{"formula": "RbTlPbF4", "sg": "I4mm", "xc": "r²SCAN", "cell volume per atom [Å3/atom]": 20.6}
{"formula": "MnNiPdGa", "sg": "F-43m", "xc": "r²SCAN", "cell volume per atom [Å3/atom]": 13.4}
{"formula": "Cu₂NiF₅", "sg": "Cmcm", "xc": "r2SCAN+U", "cell volume per atom [Å3/atom]": 12.8}
{"formula": "NbRu₃Al₂", "sg": "P4/mmm", "xc": "r²SCAN", "cell volume per atom [Å3/atom]": 14.2}
{"formula": "NiRh₃", "sg": "Pmmm", "xc": "r²SCAN", "cell volume per atom [Å3/atom]": 13.1}
{"formula": "Yb₂Pd₆In₁₃", "sg": "C2/m", "xc": "r²SCAN", "cell volume per atom [Å3/atom]": 20.8, "experimental value": "volume 20.59 Å³/atom (diffraction)"}
{"formula": "Y₂Sc", "sg": "I4/mmm", "xc": "r²SCAN", "cell volume per atom [Å3/atom]": 30.8}
{"formula": "C₁₆H₁₄Ag₂CuN₆", "sg": "C2/c", "xc": "r2SCAN+rVV10", "cell volume per atom [Å3/atom]": 11.5}
{"formula": "Ti₂W₃", "sg": "R-3m", "xc": "r²SCAN", "cell volume per atom [Å3/atom]": 15.9}
{"formula": "Ag₂Au₅Zn₄", "sg": "P-1", "xc": "r²SCAN", "cell volume per atom [Å3/atom]": 17.3}
{"formula": "In2Hf3Se6", "sg": "C2/m", "xc": "r2SCAN+rVV10", "cell volume per atom [Å3/atom]": 25.8}
{"formula": "FrRb2PdF5", "sg": "P4/mbm", "xc": "r²SCAN", "cell volume per atom [Å3/atom]": 20.6}
{"formula": "Au₅In₂Ga", "sg": "P1", "xc": "r²SCAN", "cell volume per atom [Å3/atom]": 19.6}
{"formula": "CrPtZn2", "sg": "Fm-3m", "xc": "r²SCAN", "cell volume per atom [Å3/atom]": 14.1}
{"formula": "Sr2PdGa3Al4", "sg": "P-4m2", "xc": "r²SCAN", "cell volume per atom [Å3/atom]": 20.7}
{"formula": "Ba₆GaSb₂", "sg": "P-62m", "xc": "r2SCAN+rVV10", "cell volume per atom [Å3/atom]": 41.5}
{"formula": "Ca₂YTcO₆", "sg": "P2₁/c", "xc": "r²SCAN", "cell volume per atom [Å3/atom]": 12.8}
{"formula": "NaLuBeSe3", "sg": "Cmcm", "xc": "r²SCAN", "cell volume per atom [Å3/atom]": 23.1}
{"formula": "Ba₂HoPaSb₄", "sg": "P2/m", "xc": "r2SCAN+rVV10", "cell volume per atom [Å3/atom]": 35.4}
{"formula": "FeRhPd", "sg": "I4mm", "xc": "r²SCAN", "cell volume per atom [Å3/atom]": 14.0}
{"formula": "BaAu₂BiSb", "sg": "P2₁/m", "xc": "r2SCAN+rVV10", "cell volume per atom [Å3/atom]": 27.2}
{"formula": "CsCrP2Se6S", "sg": "C2", "xc": "r2SCAN+rVV10", "cell volume per atom [Å3/atom]": 27.7}
{"formula": "Pb(N₃)Cl", "sg": "P2₁/m", "xc": "r²SCAN", "cell volume per atom [Å3/atom]": 17.2}
{"formula": "Mg₂Pt₃In₂", "sg": "R-3m", "xc": "r²SCAN", "cell volume per atom [Å3/atom]": 18.4}